We ran GGA-PBEsol on cubic perovskite caesium cadmium fluoride (Pm-3m) and found that its mass density is 5.616 g/cm³, its ⟨d<sub>NN</sub>⟩ is 2.421 Å, its a-axis lattice constant is 4.471 Å and its mean Cs-site bond distance (CN = 12) is 3.162 Å. Measurements on it find a density of 5.639 g/cm³ (perovskite (cubic), 298 K, X-ray) and a = 4.47 Å.

When HfZrSiGeO8 (Imm2) is calculated with GGA-PBEsol, the mass density is 6.507 g/cm³, the ⟨d<sub>NN</sub>⟩ is 1.871 Å, the a-axis lattice constant is 6.435 Å, the b-axis length is 6.574 Å, the c lattice constant is 6.013 Å and the mean Zr-site bond distance (CN = 6) is 2.071 Å.